First-principles data

tetragonal Ge1 O8 Si1 Sn1 Zr1 (I-4m2)
functional: PBEsol
static dielectric constant: 12

monoclinic Ca1 Cd1 O7 V2 (C2)
functional: r²SCAN+D3(BJ)
static dielectric constant: 10

LuBiO4 (P21/c)
functional: PBEsol
remark: doubtful
static dielectric constant: 25

FrGaSSe (P-1)
functional: PBEsol
static dielectric constant: 9

Y4Cd2MgZnAs4O4 (I-42m)
functional: r²SCAN+D3(BJ)-ATM
static dielectric constant: 27

monoclinic Ag1 In1 Mg1 S3 (Cm)
functional: PBEsol
remark: doubtful
static dielectric constant: 9

monoclinic Ga1 Mg1 N4 P1 Zn1 (Pc)
functional: r²SCAN+D3(BJ)-ATM
static dielectric constant: 9

BaSrTiSnO6 (F-43m)
functional: PBEsol
static dielectric constant: 42

monoclinic ordered In<sub>0.6</sub>Ga<sub>0.4</sub>P (C2)
functional: PBEsol
remark: doubtful
static dielectric constant: 14

Al2AsSb (I-42d)
functional: PBEsol
remark: doubtful
static dielectric constant: 13

Ti4Rh4AsP3 (P-43m)
functional: PBEsol
remark: doubtful
static dielectric constant: 25

monoclinic Ac2 Bi3 Li4 Rb2 Sb1 (Cm)
functional: PBEsol
remark: doubtful
static dielectric constant: 21

Al3AsP2 (Cc)
functional: PBEsol
static dielectric constant: 11

SrTaNO2 (I4cm)
functional: PBEsol
remark: doubtful
static dielectric constant: 45
experiment: SrTaNO2 (alloy, I4/mcm): static permittivity = 80 (film, capacitance)

GaSiO3 (P-31m)
functional: PBEsol
static dielectric constant: 8